First-principles data

* Pb2ScUS6 (P2_1/c): DFT-HSE06 calculated smallest direct band-gap energy Eg,dir 1.95 eV
* Li3PaSn2S6 (C2/m): DFT-HSE06 calculated smallest direct band-gap energy Eg,dir 1.91 eV, bandgap calculated with spin–orbit coupling (SOC) 1.68 eV, calculated minimum vertical band gap in the presence of SOC 1.76 eV
* CsPm(SeO4)2 (P-3): DFT-HSE06 (remark: 4f levels left out) calculated smallest direct band-gap energy Eg,dir 6.20 eV
* SrCa3IrO6 (C2): DFT-HSE06 calculated smallest direct band-gap energy Eg,dir 1.58 eV
* RbSrSbCl6 (P312): DFT-HSE06 calculated smallest direct band-gap energy Eg,dir 4.39 eV, bandgap calculated with spin–orbit coupling (SOC) 4.06 eV, calculated minimum vertical band gap in the presence of SOC 4.08 eV
* Ga7Te10 (R32): DFT-HSE06 calculated smallest direct band-gap energy Eg,dir 1.61 eV, bandgap calculated with spin–orbit coupling (SOC) 1.45 eV, calculated minimum vertical band gap in the presence of SOC 1.55 eV
* lead monoxide (Pmn2_1): DFT-HSE06 calculated smallest direct band-gap energy Eg,dir 2.85 eV, bandgap calculated with spin–orbit coupling (SOC) 2.38 eV, calculated minimum vertical band gap in the presence of SOC 2.64 eV [experimental value: PbO (P4/nmm): smallest direct gap = 2.84 eV (300 K, optical absorption); PbO (α-PbO litharge, tetragonal, P4/nmm): band gap = 1.92 eV]
* RbAgAl2Cl8 (P-3): r2SCAN+rVV10 calculated smallest direct band-gap energy Eg,dir 4.42 eV
* Ruddlesden-Popper Sr3Cr2O7: DFT-HSE06 calculated smallest direct band-gap energy Eg,dir 2.25 eV
* Li2CaUF8 (I-4): DFT-HSE06 calculated smallest direct band-gap energy Eg,dir 3.44 eV
* Zn3TeO6 (C2/c): DFT-HSE06 calculated smallest direct band-gap energy Eg,dir 3.32 eV, bandgap calculated with spin–orbit coupling (SOC) 3.23 eV, calculated minimum vertical band gap in the presence of SOC 3.33 eV
* Ba2OTe (P4/nmm): DFT-HSE06 calculated smallest direct band-gap energy Eg,dir 2.61 eV, bandgap calculated with spin–orbit coupling (SOC) 2.37 eV, calculated minimum vertical band gap in the presence of SOC 2.37 eV [experimental value: optical gap = 3.0 eV (approximate value), optical gap = 2.93 eV (for light polarised perpendicular to c, at an unstated temperature, by optical absorption, on a thin flake of a single crystal)]